Calculated properties

Formula; Symmetry; Case; measured; Method; Remark; Result
CuSn4; Ccce; -; -; r2SCAN; -; average DOS within approximately ±0.2 eV of the Fermi level 0.425 states/eV per atom
Th3Al2; P4/mbm; neutral interstitial Th, 30-atom cell; -; r2SCAN; -; maximum displacement of a host atom from its unrelaxed position 3.281 Å
CaF2-type CoSi2; -; (111) slab, 18.3 Å film; CoSi2 (Fm-3m): work function = 4.4 eV; PBEsol; -; vacuum work function 5.13 eV
Pt2GeSi; Pmn2_1; (100) slab, 7.3 Å film; -; PBE; doubtful: it includes the strain energy of another functional's geometry; surface energy per unit area 1.34 J m-2
Ni4As3Bi; Imm2; (100) slab, 7.3 Å film; -; PBEsol; -; surface energy per unit area 0.92 J m-2
MgCuO2; P2_1/m; In at the Cu position (site 2 of 2), 1 in 8; -; MS2; -; "calculated width of the largest electronic gap close to EF 0.607 eV; calculated electronic gap between occupied and empty levels 0.000 eV"
6H-SiC; -; P at the Si position (site 3 of 3), 4.17% P; -; PBEsol+D3(BJ); doubtful; "total spin magnetic moment of the cell 0.000 Bohr magnetons; largest local spin magnetic moment μ_spin 0.000 Bohr magnetons"
B3BiAsSb; P3m1; (11-20) slab, 5.5 Å film; -; PBEsol; -; "average nearest-neighbor distance 2.104 Å; z_max − z_min of the slab's atomic positions 4.410 Å; smallest interatomic separation 1.747 Å"
chalcopyrite AgInSe2; I-42d; -; volume = 27.00 Å³/atom (diffraction); PBEsol+D3(BJ)-ATM; -; volume per atom 26.5 Å³/atom
HfNb3N4; Imm2; (100) slab, 7.5 Å film; -; r2SCAN; -; average DOS within approximately ±0.2 eV of the Fermi level 0.511 states/eV per atom
MgCdZn2Se2S2; Cm; -; -; r2SCAN; -; calculated Eg 2.24 eV
Nb2C; -; (10-10)-oriented film, about 11 Å thick, with Ta for the outermost Nb; -; LDA; -; vacuum work function 3.90 eV
Zr2NbMoN4; Pmm2; neutral Nb-site vacancy, 32-atom cell; -; LDA; -; average DOS within approximately ±0.4 eV of the Fermi level 0.345 states/eV per atom
Mg3Cd; P6_3/mmc; (0001) slab, 10.2 Å film; -; WC; -; average DOS within approximately ±0.2 eV of the Fermi level 0.466 states/eV per atom
InGaSe2; -; sheet; -; r²SCAN+D4; doubtful: the cell and its end members may not have kept one structure; alloy formation energy referenced to the corresponding InSe and GaSe sheets 10.94 meV atom⁻¹
Ca2Pd3Ge; R-3m; neutral antisite Pd on the Ge sublattice, 24-atom cell; -; PBEsol; -; average DOS within approximately ±0.4 eV of the Fermi level 0.364 states/eV per atom